Experiment gives CuCl (F-43m) a = 5.406 Å (γ, cubic, 298 K). zincblende copper(I) chloride [F4̄3m] was studied in B3LYP, where its unit-cell parameter a equals 5.545 Å.
In experiments on TeCl4 (C2/c), the volume is 29.59 Å³/atom (173 K, diffraction). tellurium tetrachloride [C2/c] was studied in optB88-vdW, where its volume per atom equals 29 A^3/atom.
312 MAX phase Ti₃GeC₂ was studied in MS2, where its volume per atom equals 12 A^3/atom.
As measured, PtZr (Cmcm) has a formation enthalpy of -190 kJ/mol. alpha-PtZr was studied in rVV10, where its E_f equals -1.1 eV per atom.
Experiment gives KZnF3 (Pm-3m) a static permittivity of 8.6 (single crystal, infrared reflectivity at room temperature). Within revPBE, perovskite potassium zinc fluoride is found to have a static k value of 12.
As measured, HgTe (F-43m) has a zone-centre TO phonon of 116 cm⁻¹ (zincblende, 300 K). HgTe [F-43m] was studied in vdW-DF3-opt2, where its zone-center transverse-optic mode frequency ω_TO equals 104 1/cm.
As measured, ZrCuRbSe3 (Cmcm) has a = 3.895 Å (single crystal, 293 K, single-crystal X-ray diffraction, on the paper's own axes). ZrCuRbSe₃ [Cmcm] was studied in r²SCANh, where its unit-cell parameter a equals 3.913 Å, its lattice parameter b equals 15.305 Å and its unit-cell edge length c equals 10.220 Å.
AlB2-type magnesium diboride [P6/mmm] was studied in revTPSS (remark: the same as without the splitting, since it is a metal in revTPSS), where its highest Γ-point phonon frequency including LO-TO splitting equals 687 1/cm.
Within r²SCAN+D3, rubidium chlorate [R3m] (remark: without LO-TO splitting) is found to have a highest phonon wavenumber at q = 0 (without LO–TO splitting) of 946 1/cm.
As measured, Na2WO4 (Fd-3m) has a = 9.13 Å (298 K, time-of-flight neutron powder diffraction). spinel sodium tungstate was studied in HSE06, where its unit-cell parameter a equals 9.161 Å.
Measurements on Fe3C (Pnma) find a volume of 9.68 Å³/atom (160 K, diffraction). Within BLYP, cohenite (iron carbide) is found to have a volume per atom of 10 A^3/atom.
In experiments on YH2 (Fm-3m), a = 5.2 Å (fluorite). δ-yttrium dihydride [Fm3̄m] was studied in r²SCAN0, where its unit-cell parameter a equals 5.192 Å.
Within r²SCAN+U, wolframite-type manganese tungstate (remark: in its own antiferromagnetic order) is found to have a net spin moment of 0.0 μ_B/atom.
Measurements on HgPt (P4/mmm) find a volume of 16.88 Å³/atom (diffraction). L10 HgPt was studied in PBEsol, where its volume per atom equals 17 A^3/atom.
When BaI2 (Pnma) is measured, the formation enthalpy is -602 kJ/mol (298 K). Within HSE06, orthorhombic barium iodide is found to have an E_f of -2.0 eV per atom.
Experimentally, RhAl (Pm-3m) has a formation enthalpy of -212.7 kJ/mol (powder, direct synthesis calorimetry). B2 RhAl [Pm-3m] was studied in LAK, where its E_f equals -1.1 eV per atom.